| crystal | space group | case | theory | remark | highest Γ-point phonon frequency [cm^-1] | experiment |
|---|---|---|---|---|---|---|
| MoSe4W | - | 2D slab, uniaxial strain of +2.4% parallel to the shortest primitive vector, no Poisson relaxation | PET-OMat-S (machine-learned potential) | without LO-TO splitting | 329 | - |
| CsCl-type CsBr | Pm-3m | - | PET-MAD-S 1.6 (machine-learned potential) | without LO-TO splitting | 70 | highest zone-centre phonon 76.39 cm⁻¹ (measured phonon dispersion) |
| AlAsBiIn | Pm | using the InAlAsSb cell parameters | SevenNet-0 (machine-learned potential) | without LO-TO splitting | 309 | - |
| GaInS2 | R3m | using the InGaSe2 cell parameters | MACE-MPA-0+D3(BJ) (machine-learned potential) | without LO-TO splitting | 285 | - |
| Co3Cu3Sn2 | Pmm2 | - | SevenNet-0 (machine-learned potential) | without LO-TO splitting | 218 | - |
| MoS4Sn | P-6m2 | - | PBE+D3(BJ) | without LO-TO splitting | 426 | - |
| GeSb2Te4 | R3m | - | LDA | without LO-TO splitting | 179 | GeSb2Te4 (alloy, R-3m): highest zone-centre phonon 172.5 cm⁻¹ (film, Raman scattering at 633 nm) |
| Ca2PbZrO6 | Fm-3m | - | PBEsol | without LO-TO splitting | 830 | - |
| AsGa2Sb | P-4m2 | using the In2AsSb cell parameters | MACE-MPA-0 (machine-learned potential) | without LO-TO splitting | 177 | - |
| Cl4Sn | P2/c | - | PBE+D3(BJ) | without LO-TO splitting | 351 | - |
| B2Fe | Pnma | +2% (010) biaxial strain | r²SCAN | without LO-TO splitting | 947 | - |
| HfSnSO | P3m1 | - | SevenNet-0 (machine-learned potential) | doubtful: it relaxed to a cell whose proportions differ from the given one's by over 8%; without LO-TO splitting | 446 | - |
| BaCaO6Sn2 | P4/mmm | - | MACE-MPA-0 (machine-learned potential) | without LO-TO splitting | 746 | - |
| CdI2-type I2Mg | - | +2.4% (0001) biaxial strain, out-of-plane dimension fixed | CHGNet 0.3.0+D3(BJ) (machine-learned potential) | without LO-TO splitting | 121 | - |
| CuIr | P-6m2 | - | PBE | without LO-TO splitting | 234 | - |
| CdZnSe2 | P3m1 | - | PBE+D3 | without LO-TO splitting | 211 | - |